Simulation summary

bismuth telluride (Bi2Te3) (Cm) by DD-PBE0 -> theoretical E_g 0.51 eV [observed: Bi2Te3 (rhombohedral tetradymite, R-3m): band gap = 0.13 eV (earlier experiments)]
Cu-Au-Sn compound CuAuSn (F-43m), (110)-oriented surface, film 8.6 angstroms in thickness by HSE06 -> theoretical E_g 0.00 eV
Fe-Ir-Pt compound FeIrPt6 (I4/mmm) by HISS -> theoretical E_g 0.00 eV
titanium niobium molybdenum carbide (Ti2NbMoC4) (R-3m), (11-20)-oriented surface, film 7.7 angstroms in thickness by HSE06 -> theoretical E_g 0.00 eV
cesium lithium titanium telluride (Cs2Li2TiTe4) (P2) by PBEsol -> theoretical E_g 1.15 eV
Ir-Cu compound Ir5Cu2 (Immm) by HSE12 -> theoretical E_g 0.00 eV
Mg8Ga2SnPb (I4/mmm) by HSE06 -> theoretical E_g 0.00 eV
palladium boride (Pd2B) (Pnnm), (010)-oriented surface, film 5.1 angstroms in thickness by HSE06 -> theoretical E_g 0.00 eV
pyrochlore O7Sc2Si2 (Fd-3m) by r²SCAN -> theoretical E_g 4.32 eV
Sc-Pd-Zn-In compound Sc2Pd4ZnIn (R-3m), (10-10)-oriented surface, film 3.9 angstroms in thickness by HSE06 -> theoretical E_g 0.00 eV
rhodium nickel phosphide (RhNiP) (P4/nmm), (100)-oriented surface, film 3.5 angstroms in thickness by HISS (remark: doubtful) -> theoretical E_g 0.25 eV
Br2SeSr2 (R-3m), atomically thin sheet, 2 monolayers by HSE12 -> theoretical E_g 4.76 eV
O6PoPtSr(11-20) slab (P312), film 10.8 angstroms in thickness by r2SCAN+D3(BJ) -> theoretical E_g 0.34 eV
Ni-Au-Bi compound Ni3AuBi8 (R-3), (0001)-oriented surface, film 7.5 angstroms in thickness by HSE06 -> theoretical E_g 0.00 eV
Hf-Nb-Ag compound HfNbAg (P4/nmm) by HSEsol -> theoretical E_g 0.00 eV
Ti-Ir-Zn compound TiIrZn2 (P21/m), (010)-oriented surface, film 8.5 angstroms in thickness by LDA -> theoretical E_g 0.00 eV
niobium iron selenide (NbFeSe2) (P21/c) by HSE06+D3(BJ) -> theoretical E_g 0.00 eV
lanthanum platinum antimonide (LaPt3Sb) (I4mm), (100)-oriented surface, film 8.3 angstroms in thickness by HSE06 -> theoretical E_g 0.00 eV
Hf-Pd-Sn compound HfPd2Sn, film, in (110) orientation,, t ≈ 9 Å, outermost Hf atoms replaced with Zr by LDA -> theoretical E_g 0.00 eV
Ta5WRu4 (P4/mmm), (101) surface, 9.4 Å film by r²SCAN -> theoretical E_g 0.00 eV
MgZnO2 (Pmc21) by SCAN -> theoretical E_g 2.58 eV [observed: Mg0.5Zn0.5O (alloy): band gap = 4.5 eV (film)]
BHf2N(001) slab (Cmcm), film 9.5 angstroms in thickness by HSE06 -> theoretical E_g 0.00 eV
Cd5S3Se2 (Immm), (100) surface, 7.7 Å film by HSE06 -> theoretical E_g 1.03 eV
Sn2SSe3 (P-1), sheet, 1 layer by HSE06+D3 -> theoretical E_g 1.64 eV
vanadium oxide (VO2) (P-1), (010)-oriented surface, film 10.0 angstroms in thickness by HSE06 (remark: doubtful) -> theoretical E_g 1.73 eV [observed: bulk VO2 (P-1): band gap = 0.6 eV (infrared micro-reflectance and micro-ellipsometry)]
Ti-Ta-In compound Ti3TaIn2 (P-3m1), (10-10)-oriented surface, film 12.1 angstroms in thickness by HSE06 -> theoretical E_g 0.00 eV
Rh-Cu compound RhCu5 (C2/m) by HSE06 -> theoretical E_g 0.00 eV
Sr-Ca-Au compound SrCa4Au2 (P21/m), (001)-oriented surface, film 8.1 angstroms in thickness by PBEsol -> theoretical E_g 0.00 eV
Ir-Rh-Pd compound IrRhPd (P-3m1), (10-10)-oriented surface, film 7.0 angstroms in thickness by HSE03 -> theoretical E_g 0.00 eV
lutetium vanadium bismuth oxide (Lu2VBiO8) (I-4) by MVS -> theoretical E_g 2.79 eV
indium selenide (In3Se2) (Fdd2) by PBEsol -> theoretical E_g 0.00 eV
HfS2Se10Zr5 (P1) by evGW0@r2SCAN -> theoretical E_g 1.17 eV